compound, space group, theory, transverse speed of sound in a polycrystal [km/s], elastic Debye temperature [K], lab value
hcp Sr, P63/mmc, r2SCAN meta-GGA, 1.611, 138.7, "Sr (Fm-3m): transverse speed of sound = 1.52 km/s, Debye temperature = 147 K (compiled low-temperature limit)"
BaSrZrSnO6, P42/mmc, MACE-MPA-0 (machine-learned potential), 3.734, 504.2, -
MoSi2V, Pmmm, DFT (PBE), 3.637, 505.6, -
ordered GeS0.2Se0.4Te0.4, P1, SevenNet-l3i5 (machine-learned potential), 1.556, 175.5, -